First-principles data

According to WC, Mo3Co4Ni5 in P4/mmm (-1.5% uniaxial strain along [110]) has a calculated band gap of 0.00 eV.

According to DFT-HSE06, tetragonal NiRbCsH4 in I-4m2 (using the CsRbPdH4 cell parameters) has a calculated band gap of 2.73 eV.

At the rev-vdW-DF2 level, monoclinic ordered GaSe0.75S0.25 in Cm shows a calculated band gap of 0.84 eV.

According to DFT-r2SCAN, tetragonal TiZn2O4 in P4322 ((001) plane strained biaxially by +1.5%) has a calculated band gap of 2.86 eV. As measured, unstrained TiZn2O4 (cubic inverse spinel, Fd-3m) has an optical gap of 3.44 eV (direct Tauc plot, phase assigned within multiphase powder, diffuse reflectance Tauc plot).

At the HISS level, hexagonal PuRbCO5 in P63/mmc shows a calculated band gap of 6.07 eV.

According to DFT-PBEsol, tetragonal TaO2 in I41/a (applied [110]–[001] shear of +4.5%) has a calculated band gap of 0.40 eV. When TaO2 (P42/mnm) is measured, the band gap is 0.3 eV (film, spectroscopic ellipsometry).

According to vdW-DF-C09, HfScCu2Si2 in P21/m (+2.4% biaxial strain in the (100) plane) has a calculated band gap of 0.00 eV.

According to DFT-HSE06, tetragonal PdSr5 in P4/mmm has a calculated band gap of 0.00 eV.

At the DFT-r2SCAN level, monoclinic Sc2Ba2O5 in C2/m (using the Sr2Sc2O5 cell parameters) shows a calculated band gap of 3.67 eV.

At the r2SCAN+SOC level, tetragonal PbAlFe in I4mm shows a calculated band gap of 0.00 eV.

At the LDA+U level, CrGaF6 in R-3 (on the lattice of CrAlF6) shows a calculated band gap of 2.81 eV.

According to DFT-HSE06, UReB3 in P63/mmc (+2.4% uniaxial strain along [11-20]) has a calculated band gap of 0.00 eV.